Computed values

Compound & Symmetry & Case & Method & Remark & Maximum zone-center phonon frequency (no LO-TO splitting) [1/cm] & observed \\
\hline
PbMg2H6 & P4/mmm & - & PBE0 & without LO-TO splitting & 1769 & - \\
γ-germanium telluride & Pnma & (001) biaxial strain, ε = +2% & r²SCAN+rVV10 & without LO-TO splitting & 163 & unstrained GeTe (rhombohedral, R3m): highest zone-centre phonon 122 cm⁻¹ (A1 mode, Raman) \\
Al3 Cd1 Ru2 & P4/mmm & - & PET-OMAD-S (machine-learned potential) & without LO-TO splitting & 413 & - \\
indium monoselenide & Pnnm & - & PET-OMAD-S (machine-learned potential) & without LO-TO splitting & 220 & InSe (gamma (layered), R3m): highest zone-centre phonon 227 cm⁻¹ (Raman) \\
Ag1 Au1 F6 & R$\bar{3}$ & - & HSE & without LO-TO splitting & 619 & - \\
beta-tin & I4$_1$/amd & (100) plane strained biaxially by +1.6%, remaining dimensions unchanged & GGA-PBEsol & without LO-TO splitting & 126 & Sn (β-Sn, I41/amd): highest zone-centre phonon 126.6 cm⁻¹ (Γ5 mode, zero-pressure value of fit to pressure data, Raman spectroscopy) \\
B6 V2 W1 & P6/mmm & - & GGA-PBEsol & without LO-TO splitting & 992 & - \\
rock-salt lead selenide & - & - & LDA & without LO-TO splitting & 56 & zone-centre TO phonon 5.5 meV (rock-salt) \\
Al3 P1 Sb2 & P3m1 & - & GGA-PBEsol & without LO-TO splitting & 419 & - \\
Pt2 Zn1 Zr1 & P4/mmm & - & BLYP & without LO-TO splitting & 176 & - \\
B3 Ca4 La1 O10 & Cm & - & GGA-PBEsol & without LO-TO splitting & 1325 & - \\
Ge1 Pb4 Sn3 & Amm2 & (010) plane strained biaxially by -2.4%, remaining dimensions unchanged & PET-MAD-S 1.6 (machine-learned potential) & without LO-TO splitting & 212 & - \\
boron nitride & P$\bar{6}$m2 & - & vdW-DF-cx & without LO-TO splitting & 1386 & BN (hexagonal layered (h-BN), P63/mmc): highest zone-centre phonon 1365 cm⁻¹ (powder, Raman spectroscopy) \\
As3 In4 Sb1 & P3m1 & - & PET-OMat-S (machine-learned potential) & without LO-TO splitting & 201 & - \\
La2CdCu & P4/mmm & on the lattice of La2AgCu & r²SCAN & without LO-TO splitting & 118 & - \\
Ti3S2Se4 & P3m1 & - & r²SCAN+D3(BJ) & without LO-TO splitting & 366 & - \\